First-principles data

Task: estimate the r²SCAN result for Pb7Se3Te4 [R-3m, rhombohedral] (uniaxial strain ε = +1.6% along [0001]).
Answer: harmonic mean of the directional hole effective masses 0.136 m0, elastic strain energy 1.107 meV per atom and σ (uniaxial, tension positive) 0.709 GPa

Task: estimate the GGA-PBEsol result for Mg4Pd3Cu [Cmmm, orthorhombic].
Answer: average volume per atom 15.5 Å³ per atom

Q: What does r²SCAN give for MgY [Pm-3m] (on the lattice of MgLa) (remark: doubtful)?
A: The ν_VRH is 0.177.

Q: What does GGA-PBEsol give for La5ZnPb3 [P63/mcm, hexagonal] (-1.6% (0001) biaxial strain)?
A: The average volume per atom is 30.1 Å³ per atom.

Q: What does r2SCAN0+SOC give for NaAu3ZrSe2S2 [Cmm2, orthorhombic] (keeping the NaAg3ZrSe2S2 lattice)?
A: The optical reflectance for 589 nm light is 25.37 %, the real part of the complex refractive index at 589 nm is 3.017, the extinction coefficient at 589 nm is 0.186, the real part of the complex refractive index at 193 nm is 1.893 and the extinction coefficient at 193 nm is 1.539.

Task: estimate the rev-vdW-DF2 result for MgPd5Al4 [P4/mmm, tetragonal].
Answer: density of states within about 0.2 eV of the Fermi energy 0.337 states/eV per atom

Q: What does rVV10 give for ZrMn6Ge6 [P6/mmm] (spins parallel)?
A: The density of states within about 0.4 eV of the Fermi energy is 0.550 states/eV per atom and the highest spin magnetic moment among all atomic sites is 2.104 μB.
Measurements on ZrMn6Ge6 (P6/mmm) find an ordered moment of 2.15 μB (for Mn, 2 K, neutron powder diffraction).

Q: What does GGA-PBEsol give for Ti4Si2CN [P-3m1, trigonal]?
A: The average volume per atom is 12.3 Å³ per atom.